Computed values

PBEsol gives PbTlCl$_2$Br (Pmma, No. 51) an atomic volume of 35.5 Å3/atom.

MACE-MPA-0 (machine-learned potential) gives BaSrZr2O6 (P4/mmm) an atomic volume of 15.1 Å3/atom.

HSE06 gives MnN (Fm-3m) a calculated energy gap of 0.00 eV.

MACE-MPA-0 (machine-learned potential) gives Pt$_6$Co$_5$Fe (Cmmm, No. 65) (ε$_{biax}$ = -1.5% in the (001) plane) a strain energy E$_s$ of 8.393 meV per atom and a mean in-plane normal stress in the tension-positive convention of -6.735 GPa.

GFN1-xTB (tight binding) predicts that AlIn$_3$N$_4$ (R3m, No. 160) (under biaxial strain of +1.6% in the (0001) plane, other dimensions fixed) has a strain energy E$_s$ of 4.602 meV per atom and a mean in-plane normal stress in the tension-positive convention of 2.762 GPa.

GLLB-SC predicts that a 2D sheet of Sn$_3$Ge$_5$S$_4$Se$_4$ (in-plane ε$_{xx}$ = ε$_{yy}$ = +1%) has a hole eff. mass (directional harmonic avg.) of 0.242 m₀.

PBE gives CoRh (R$\bar{3}$m, No. 166) (ε$_{biax}$ = +3% in the (0001) plane) (remark: doubtful) a strain energy E$_s$ of 29.41 meV per atom.

PBE gives ordered InAl0.5Ga0.5O3 (R3) (-1% equibiaxial strain in (0001)) (remark: without LO-TO splitting) an ω$_{max}$(Γ) of 643 cm^-1.

rev-vdW-DF2 gives Sn$_5$O$_6$ (P2$_1$/c, No. 14) (+1.2% [001] uniaxial strain) a CBM effective mass of 0.67 m₀.

LDA predicts that ScInN2 (P4/mmm) (remark: doubtful) has a CBM effective mass of 0.30 m₀.

HSE06@PBE predicts that SnZrPb$_2$O$_6$ (Pmm2, No. 25) (+1.5% [100] uniaxial strain) has a calculated minimum direct energy gap of 3.880 eV.

PBE predicts that VO$_2$ (Pmc2$_1$, No. 26) (using the MnO$_2$ cell parameters) has a mean NN distance of 1.837 Å and an avg. NN distance at the V site (6 neighbors) of 1.932 Å.

PBE gives Zn$_4$S$_3$Se (R3m, No. 160) a static dielectric constant κ of 9.8.

rev-vdW-DF2 gives ReMoTe$_4$ (P$\bar{6}$m2, No. 187) (at p = 3 GPa) a relative volume change of -6.732 %.

In experiments on unstrained Rb2SnCl6 (Fm-3m), the volume is 28.94 Å³/atom (diffraction). MACE-MPA-0 (machine-learned potential) gives vacancy-ordered double perovskite Rb2SnCl6 (Fm-3m) (-1.5% uniaxial strain along [110]) an atomic volume of 31.3 Å3/atom.

PBEsol predicts that ZnCdTe$_2$ (P$\bar{4}$m2, No. 115) (-1% [100] uniaxial strain) has a strain energy E$_s$ of 0.554 meV per atom and an axial stress under uniaxial loading (tensile positive) of -0.510 GPa.